Calculated properties

trirutile WV2O6 / PBE+U / largest spin moment on one atom: 1.900 μB; vs measured: ordered moment 0.9 μB (for V, neutron powder diffraction)